First-principles data

## Hg<sub>2</sub>I<sub>3</sub>Br in Cm
r2SCAN, of the electrons alone, at long wavelengths results
birefringence Δn: 0.301
refractive index: 2.193

## Sc<sub>2</sub>Zr<sub>3</sub>Sn<sub>3</sub>B in P6<sub>3</sub>/mcm
a learned potential, Reuss's bound at 300 K, on a structure that the potential relaxed and DFT didn't results
bulk modulus in the Reuss approximation at 300 K computed with a machine-learned force field: 102.8 GPa

## PbFCl-type BiOBr
HSE06 results
computed electronic band gap: 3.28 eV
experiment: band gap = 2.64 eV (matlockite, indirect)

## SnCl<sub>2</sub>F<sub>2</sub> in Cmce
r2SCAN results
V<sub>zz</sub>(Cl): 27.38 10²¹ V/m²
η<sub>Q</sub>(Cl): 0.00
pure quadrupole resonance frequency of ³⁵Cl: 27.05 MHz
magnitude of the quadrupole coupling constant (QCC) of ³⁵Cl: 54.10 MHz

## ZrMo<sub>2</sub>O<sub>8</sub> in C2/m
r2SCAN+rVV10 results
mass density: 4.35 g/cm^3
energy relative to the most stable decomposition products: 26 meV/atom
cohesive energy of the solid: 6.25 eV per atom
experiment: ZrMo2O8 (phase not stated): density = 3.9 g/cm³

## Cu3NbO4 in Cmmm
r2SCAN+rVV10 results
total magnetic moment per atom: 0.00 Bohr magnetons per atom

## Tl<sub>4</sub>SiS<sub>4</sub> in P2<sub>1</sub>/c
r2SCAN+rVV10 results
modulus of rigidity: 10.3 GPa
tensile modulus: 27 GPa

## FeAsS in P2<sub>1</sub>
r2SCAN results
V/N: 14.3 Å³ per atom
experiment: FeAsS (P-1): volume = 14.54 Å³/atom (diffraction)